Calculated properties

SevenNet-0+D3(BJ) (machine-learned potential) gives orthorhombic BaBr<sub>2</sub> (Pnma, #62) (pressure: 4 GPa) a V/N of 30.2 A^3/atom. Experimentally, BaBr2 (Pnma) at ambient pressure has a volume of 33.90 Å³/atom (diffraction). r2SCAN+D3(BJ) gives ordered GaAs<sub>0.75</sub>P<sub>0.25</sub> (Cm, #8) ((001) biaxial strain, ε = -2%) an orientationally averaged effective hole mass (harmonic average) of 0.209 m_e, a strain energy of 8.680 meV atom⁻¹ and an avg. in-plane stress (+ = tension) of -3.267 GPa. WC predicts that Nb2CO (P-6m2) has an electronic DOS in a window of about ±0.2 eV centered on the Fermi energy of 0.126 states/eV per atom. GGA-PBEsol gives Sc<sub>4</sub>N<sub>3</sub>F<sub>3</sub> (C2, #5) a V/N of 12.7 A^3/atom. DFT-LDA predicts that W<sub>3</sub>VSSe<sub>7</sub> (P3m1, #156) has an electronic DOS in a window of about ±0.4 eV centered on the Fermi energy of 0.232 states/eV per atom, a DOS spin polarization near E<sub>F</sub> of -3.44 % and a maximum local spin moment of 0.196 Bohr magnetons. MACE-MPA-0 (machine-learned potential) gives B<sub>6</sub>Sb (R-3m, #166) an isotropic shear modulus μ (Hill approximation) of 86.06 GPa, an E<sub>VRH</sub> of 221.3 GPa, a C<sub>11</sub> of 327.1 GPa, a C<sub>12</sub> of 159.7 GPa, a C<sub>13</sub> of 84.94 GPa and a C<sub>33</sub> of 265.6 GPa. PET-OMat-S (machine-learned potential) predicts that NaOH (R3m, #160) (applied [0001]–[11-20] shear of +2.25%) has a strain energy of 0.375 meV atom⁻¹ and a shear component of the stress tensor of 0.507 GPa. GGA-PBE gives Y<sub>3</sub>Fe<sub>5</sub>Ge (Imma, #74) an enthalpy of formation of -0.03 eV atom⁻¹.